First-principles data

LaYAl₂O₆ (R32), +3.6% [112̄0] uniaxial strain; r2SCAN+D3(BJ) (remark: doubtful: the cells may differ in a second way, such as a distortion that only some of them made, so their differences needn't come from the stated change); lowest optical phonon at the zone centre (negative if imaginary) -73.88 cm⁻¹; mean electronic relative permittivity 4.149
titanium dioxide-II (Pbcn); SevenNet-l3i5 (machine-learned potential); volume 10.5 Å³ per atom [experiment: TiO2 (P42/mnm): volume 10.41 Å³/atom (diffraction)]
CaMg2Bi2 (P-3m1), -4.5% uniaxial strain along [11-20], other dimensions held; GLLB-SC; computed smallest direct gap 1.509 eV
Al4PAs2Sb (Pmm2), +3% biaxial strain in the (001) plane, other dimensions held; PBEsol (remark: doubtful); mean electronic relative permittivity 10.59; long-wavelength refractive index (mean over directions) 3.253
RuCoSi₄ (R3̄m), pressure: 2 GPa; PBEsol; lattice constant a 3.728 Å; lattice constant c 20.15 Å; density 5.595 g/cm³; mean distance to the nearest neighbour 2.294 Å; shortest distance from Ru to its first shell of neighbours 2.424 Å; longest distance from Ru to its first shell of neighbours 2.528 Å
RuCo₂NiSi₈ (C2/m), (100) in-plane biaxial strain of -2%; r²SCAN; lattice constant a 12.99 Å; lattice constant b 3.711 Å; lattice constant c 6.506 Å; density 5.389 g/cm³; mean distance to the nearest neighbour 2.290 Å; shortest distance from Co to its first shell of neighbours 2.265 Å
Pb2AlTaO6 (P4/mmm); PBE; formation energy -2.21 eV per atom
LaYO₃ (lanthanum yttrium oxide) (P3m1); r²SCAN; volume 15.0 Å³ per atom
ordered Si₀.₅Ge₂.₅P₄ (Pm); r²SCAN; volume 22.8 Å³ per atom
CdSn₅O₆ (P4mm), fixed MgSn₅O₆ cell; MS2; density of states within about 0.4 eV of the Fermi level 0.159 states/eV per atom
Pb₂TiRuO₆ (P4/mmm); RPBE; density of states within about 0.2 eV of the Fermi level 0.412 states/eV per atom
HfSeS, isolated sheet; PBEsol; lattice constant a 3.649 Å; mean distance to the nearest neighbour 2.568 Å; height between the outermost atoms 3.009 Å
Cu3Au-type MnNi₃; LDA; density of states within about 0.2 eV of the Fermi level 1.309 states/eV per atom; spin polarisation near the Fermi level 22.83 %; largest spin moment on one atom 2.783 μB [experiment: ordered moment 3.2 μB (for Mn, ordered alloy)]
NaCl-type barium telluride; PBE; shear modulus (Hill average) 16.59 GPa; Young's modulus (Hill average) 41.71 GPa; elastic constant C11 66.96 GPa; elastic constant C12 9.49 GPa; elastic constant C44 11.29 GPa
GaBNAs (P-6m2), -1% uniaxial strain along [11-20]; HSE06@PBE; computed band gap 1.01 eV
Cd2TiSnO6 (R3), +1% biaxial strain in the (0001) plane; PBEsol (remark: doubtful); hole mass (harmonic mean over directions) 1.362 m_e